Experimentally, Lu2Si2O7 (C2/m) has a volume of 12.51 Å³/atom (293 K, diffraction). According to DFT-PBEsol, Lu2Si2O7 (P21/c) has a cell volume per atom of 12.4 A^3/atom.
At the DFT (LDA) level, Mg4SiSn (P4/mmm) shows a cell volume per atom of 22.9 A^3/atom.
According to DFT-r2SCAN, ZrTa2Nb2 (C2/m) has a cell volume per atom of 18.9 A^3/atom.
According to PET-OMAD-S (machine-learned potential), Cd3Zn3S2Te4 (Cm, No. 8) (+1.5% biaxial strain in the (001) plane) has a cell volume per atom of 28.3 A^3/atom.